At the a learned potential, on slabs that it relaxed and DFT didn't level, GdAsO4 (gadolinium(III) arsenate) (space group I41/a) shows an area-weighted surface energy of the Wulff shape (MLIP-relaxed slabs, no DFT relaxation) of 1.32 J m-2, a surface area share of the dominant form in the equilibrium morphology (slabs relaxed by ML potential, not DFT) of 43 %, a Wulff shape flatness (MLIP-relaxed slabs, no DFT relaxation) of 1.28, a Wulff shape elongation (MLIP-relaxed slabs, no DFT relaxation) of 1 and an ECS sphericity from MLFF-relaxed slabs without DFT relaxation of 0.922.
At the r2SCAN meta-GGA level, a (20-21)-oriented NiAs-type manganese monoantimonide surface shows a work function φ of 4.4 eV.
At the r2SCAN+rVV10 level, Sc2GaS (space group P63/mmc) shows a calculated band gap Eg of 0.0 eV.
At the r2SCAN0 level, Ba11Sr4MgO16 (space group I4/mmm) shows an E_f of -2.7 eV atom⁻¹.
At the r2SCAN meta-GGA level, Hf4ZrNbSi4 (space group P4/m) shows an E_f of -0.9 eV atom⁻¹.
At the r2SCAN meta-GGA level, Nb2NiP (space group P21/m) shows a modulus of rigidity of 118 GPa and an elastic modulus of 301 GPa.
At the HSE06 hybrid DFT level, SrNb8O14 (space group Pbam) shows a calculated smallest direct gap of 0.92 eV.
According to r2SCAN meta-GGA, AcTiO3 (space group Pm-3m) has a modulus of rigidity of 78 GPa and an elastic modulus of 205 GPa.
According to r2SCAN meta-GGA, tetragonal PbTiO3 (space group P4mm) (remark: no self-trapped carrier was found) has a hole self-trapping energy of 0.00 eV.
According to r2SCAN meta-GGA, a (001)-oriented ordered Zr0.5Ti0.5N surface (space group P4/mmm) has a γ_surf of 1.6 J m-2.
At the HSE06 with spin-orbit coupling where it matters, averaged at 300 K, over all directions level, ordered Mg0.5Cd0.5SnP2 (space group I-4) shows an avg. mh* at the HSE06 level of 0.59 m_0.
According to r2SCAN meta-GGA, a (100)-oriented ordered Ta0.5Nb0.5 surface (space group Cmmm) has a r2SCAN molecular adsorption energy of CH4 of -0.12 eV.
At the r2SCAN meta-GGA level, SmPdAl (space group Pnma) shows a V/N of 21 Å3/atom.
At the r2SCAN+rVV10 level, face-centered cubic elemental magnesium shows a modulus of rigidity of 14 GPa and an elastic modulus of 38 GPa. Experimentally, Mg (A3, P63/mmc) has a shear modulus of 17.3 GPa (298 K). Experimentally, Mg (P63/mmc) has a Young's modulus of 44.8 GPa (298 K).
At the the study of adsorption in HSE06+D4 (starting from r2SCAN's structures) level, the (100) surface of CaIn2O4 (space group Pnma) (slab: large) shows an adsorption energy E_ads of CO calculated using HSE06 with the D4 dispersion correction of -0.44 eV.
At the r2SCAN meta-GGA level, Ca5Si2N6 (space group C2/c) shows a V/N of 14 Å3/atom. When Ca5Si2N6 (C2/m) is measured, the volume is 14.34 Å³/atom (293 K, diffraction).
At the r2SCAN meta-GGA level, the (112) surface of Mg3Zn3Ga8 (space group Immm) shows a work function φ of 4.1 eV.
At the r2SCAN meta-GGA level, the (010) surface of KNbO3 (space group Amm2) shows a γ_surf of 1.0 J m-2.
According to r2SCAN meta-GGA, Ce2O2Se (cerium oxyselenide) (space group P-3m1) has a net spin moment of 0.0 μB/atom.
According to r2SCAN+rVV10, ZnVB4C16N16 (space group P-3m1) has a K0 of 21 GPa.
At the r2SCAN meta-GGA level, a (001)-oriented HfNiBi surface (space group Pmma) (no spin) shows a γ_surf of 0.1 J m-2.
According to r2SCAN meta-GGA, MgNiAl4 (space group Pmma) has a net transport spin polarization along the majority-spin direction of 0.00 %, a lowest Drude plasma frequency in any crystal direction of 4.38 eV, an intraband plasma frequency maximised over crystal directions of 5.60 eV, a ρλ product of 16.0 10⁻¹⁶ Ω m², a product of bulk resistivity and mean free path along the most favourable axis of 13.6 10⁻¹⁶ Ω m² and a ρλ figure of merit along the least favorable axis of 22.3 10⁻¹⁶ Ω m².
According to DFT (PBEsol), a (001)-oriented orthorhombic Ag3Sn surface has a work function φ of 4.4 eV.
At the r2SCAN+rVV10 level, W2B (tungsten hemiboride) (space group I4/mcm) shows a V/N of 12 Å3/atom. When it is measured, the volume is 12.26 Å³/atom (diffraction).